Computed values

HgGaSTe (P-3m1) was studied in HSE06+D3(BJ), where its cell volume per atom equals 24.0 Å³ per atom.

Within HSE06, MoRu3Si2 (P4/mmm) is found to have a cell volume per atom of 12.8 Å³ per atom.

Zn5Cu4 (I4/mmm) (4 GPa) was studied in HSEsol, where its cell volume per atom equals 12.3 Å³ per atom.

AgHgSc2Au4Si4 (Imm2) was studied in rMS-RPBEl, where its cell volume per atom equals 17.8 Å³ per atom.

Within HSE06, LiCeS2 (R-3m) is found to have a cell volume per atom of 22.5 Å³ per atom.

sodium hexafluoroarsenate (NaAsF6) (R-3) was studied in LDA, where its cell volume per atom equals 12.1 Å³ per atom.

Within r²SCAN, molybdenum triboride (MoB3) (R-3m) is found to have a cell volume per atom of 9.1 Å³ per atom.

MgCdZnTe3 (Cm) was studied in PBEsol, where its cell volume per atom equals 31.7 Å³ per atom.

MgCd2O3 (P-3m1) (+1.5% isotropic strain within the (0001) plane) was studied in PET-OMat-S (machine-learned potential), where its cell volume per atom equals 12.6 Å³ per atom.

Li7TaO6 (R3) (-2.4% biaxial strain in the (0001) plane) was studied in PET-OMat-S+D3(BJ) (machine-learned potential), where its cell volume per atom equals 8.7 Å³ per atom.

lithium peroxide (LiO) (P-62m) (+3% uniaxial strain parallel to [1-100]) was studied in optB88-vdW, where its cell volume per atom equals 8.6 Å³ per atom. Experiment gives unstrained LiO (P63/mmc) a volume of 8.47 Å³/atom (diffraction).

Sr2SnO4 (Cmce) (at 10 GPa) was studied in r2SCANh+SOC, where its cell volume per atom equals 13.8 Å³ per atom.

Zn2HgSTe2 (Imm2) was studied in PBEsol, where its cell volume per atom equals 26.8 Å³ per atom.

Within r2SCAN+D3(BJ)-ATM, BaBiSbO6 (P312) is found to have a cell volume per atom of 16.5 Å³ per atom.

Li2PtSb (F-43m) was studied in HSEsol, where its cell volume per atom equals 15.2 Å³ per atom.

Within PBEsol, ScTiMn4 (F-43m) is found to have a cell volume per atom of 12.8 Å³ per atom.

YSc3Al4Ge4 (Cm) was studied in PET-MAD-S 1.6 (machine-learned potential), where its cell volume per atom equals 18.5 Å³ per atom.

Within GAM, TaNbCo2Si2 (P-4m2) is found to have a cell volume per atom of 14.4 Å³ per atom.

BeCd3S4 (I-42m) was studied in r²SCAN, where its cell volume per atom equals 22.1 Å³ per atom.

MgZrRuCu (P4mm) was studied in PBEsol, where its cell volume per atom equals 16.2 Å³ per atom.

Within PBEsol, Mo5RuRhAl (Pmm2) is found to have a cell volume per atom of 14.7 Å³ per atom.

ordered Cs0.5Rb1.5Te (P-4m2) was studied in SevenNet-0 (machine-learned potential), where its cell volume per atom equals 55.1 Å³ per atom.

SrCa2NP (P4/mmm) was studied in r²SCAN, where its cell volume per atom equals 22.5 Å³ per atom.

MgAgZn (Imma) was studied in HSE06, where its cell volume per atom equals 17.9 Å³ per atom.

Within WC, Ta5Mo (C2/m) is found to have a cell volume per atom of 17.3 Å³ per atom.

Within PET-OMAD-S (machine-learned potential), CaPbSSe (R3m) is found to have a cell volume per atom of 25.6 Å³ per atom.

SnGe7C4 (C2) was studied in r²SCAN, where its cell volume per atom equals 15.8 Å³ per atom.

Within HISS+SOC, Ge5SSeTe3 (Cm) (-2% isotropic strain within the (001) plane) is found to have a cell volume per atom of 25.3 Å³ per atom.

Within HSE06, lead telluride (PbTe) (P63/mmc) is found to have a cell volume per atom of 35.2 Å³ per atom. As measured, PbTe (Fm-3m) has a volume of 33.61 Å³/atom (298 K, diffraction).

Within SCAN+rVV10, Na2CuPS4 (I-4) is found to have a cell volume per atom of 20.2 Å³ per atom.

Within HSEsol, Mg4Rh3Cu (R-3m) is found to have a cell volume per atom of 14.4 Å³ per atom.

Within r²SCAN, Cd4As3P5 (P2) is found to have a cell volume per atom of 23.5 Å³ per atom.